Simulation summary

Calculations on PbIn2BaO6 (R-3) with HISS (remark: without LO-TO splitting) yield a maximum zone-center phonon frequency (no LO-TO splitting) of 561 cm^-1.
With DFT (r2SCAN), we obtain for Al2Rh3Fe (P4/mmm) (+1.5% axial strain in the [100] direction) (remark: without LO-TO splitting) a maximum zone-center phonon frequency (no LO-TO splitting) of 377 cm^-1.
With MACE-MPA-0 (machine-learned potential), we obtain for MgRbAs3O6 (R3) (remark: without LO-TO splitting) a maximum zone-center phonon frequency (no LO-TO splitting) of 819 cm^-1.
Calculations on NiSi2 (Fm-3m) (sheared by +2.25% between the [110] and [001] axes) with GFN1-xTB (tight binding) (remark: without LO-TO splitting) yield a maximum zone-center phonon frequency (no LO-TO splitting) of 199 cm^-1.
Calculations on In2Li2TeSe3 (C2) with DFT (PBEsol) (remark: without LO-TO splitting) yield a maximum zone-center phonon frequency (no LO-TO splitting) of 346 cm^-1.
With DFT (PBEsol), we obtain for Cu2GeS2Te (Imm2) (+1% axial strain in the [010] direction) (remark: without LO-TO splitting) a maximum zone-center phonon frequency (no LO-TO splitting) of 356 cm^-1.
With vdW-DF2, we obtain for AlGaB2P4 (Amm2) (-2% biaxial strain parallel to (001)) (remark: without LO-TO splitting) a maximum zone-center phonon frequency (no LO-TO splitting) of 647 cm^-1.
Calculations on Au2Mn (Immm) with MACE-MPA-0 (machine-learned potential) (remark: without LO-TO splitting) yield a maximum zone-center phonon frequency (no LO-TO splitting) of 160 cm^-1.
With DFT (r2SCAN), we obtain for Sr2OPo (P4/nmm) (sheared by +4.5% between the [001] and [110] axes) (remark: without LO-TO splitting) a maximum zone-center phonon frequency (no LO-TO splitting) of 383 cm^-1.
Calculations on Al2In3Sc3N8 (P2/m) with DFT (r2SCAN) (remark: without LO-TO splitting) yield a maximum zone-center phonon frequency (no LO-TO splitting) of 676 cm^-1.
With PET-MAD-S 1.6 (machine-learned potential), we obtain for K2CdF6 (Fm-3m) (on the lattice of Rb2CdF6) (remark: without LO-TO splitting) a maximum zone-center phonon frequency (no LO-TO splitting) of 484 cm^-1.
With CHGNet 0.3.0+D3(BJ) (machine-learned potential), we obtain for Sb2S2Se (R-3m) (under 3 GPa) (remark: doubtful: it relaxed to a cell whose proportions differ from the given one's by over 8%; without LO-TO splitting) a maximum zone-center phonon frequency (no LO-TO splitting) of 329 cm^-1.
With DFT (PBEsol), we obtain for Na2Al2STeSe2 (C2) (on the lattice of Ag2Al2STeSe2) (remark: without LO-TO splitting) a maximum zone-center phonon frequency (no LO-TO splitting) of 453 cm^-1.
With BLYP, we obtain for RbBrF2 (P6_3/mmc) (remark: doubtful: it relaxed to a cell whose proportions differ from the given one's by over 8%; without LO-TO splitting) a maximum zone-center phonon frequency (no LO-TO splitting) of 476 cm^-1.
With hybrid DFT (HSE06), we obtain for δ-WN (P-6m2) (-1% biaxial strain parallel to (10-10)) (remark: without LO-TO splitting) a maximum zone-center phonon frequency (no LO-TO splitting) of 518 cm^-1.
With PET-MAD-S 1.6 (machine-learned potential), we obtain for Cr6O (P-31m) (remark: without LO-TO splitting) a maximum zone-center phonon frequency (no LO-TO splitting) of 605 cm^-1.
Calculations on rock salt ZnO (Fm-3m) (-1% axial strain in the [001] direction) with DFT (LDA) (remark: without LO-TO splitting) yield a maximum zone-center phonon frequency (no LO-TO splitting) of 281 cm^-1. Experimentally, ZnO (P63mc) has a highest zone-centre phonon of 552 cm⁻¹ (the silent B1 mode, at 10 K, by inelastic neutron scattering, on a single crystal).
Calculations on AuGeSb (P213) with hybrid DFT (HSE06) (remark: without LO-TO splitting) yield a maximum zone-center phonon frequency (no LO-TO splitting) of 202 cm^-1.
Calculations on NiLaSc2 (P4mm) with PET-OMat-S (machine-learned potential) (remark: without LO-TO splitting) yield a maximum zone-center phonon frequency (no LO-TO splitting) of 195 cm^-1.
With DFT (r2SCAN), we obtain for GaCa3O (Pm-3m) (+0.8% biaxial strain parallel to (001)) (remark: doubtful: the k-mesh, or the interpolation on it, may be too coarse; without LO-TO splitting) a maximum zone-center phonon frequency (no LO-TO splitting) of 321 cm^-1.
Calculations on TiN (P-6m2) with hybrid DFT (HSE06) (remark: without LO-TO splitting) yield a maximum zone-center phonon frequency (no LO-TO splitting) of 503 cm^-1.
Calculations on CdPb3S2Se2 (R3m) (sheared by +3.6% between the [11-20] and [1-100] axes) with DFT (r2SCAN) (remark: without LO-TO splitting) yield a maximum zone-center phonon frequency (no LO-TO splitting) of 237 cm^-1.
Calculations on GaTi5 (Cmmm) (ε = +3% along [001], all other strain components zero) with SevenNet-0 (machine-learned potential) (remark: doubtful: it relaxed to a cell whose proportions differ from the given one's by over 8%; without LO-TO splitting) yield a maximum zone-center phonon frequency (no LO-TO splitting) of 165 cm^-1.
Calculations on Hg3NI3 (Pm) with DFT (r2SCAN) (remark: without LO-TO splitting) yield a maximum zone-center phonon frequency (no LO-TO splitting) of 522 cm^-1.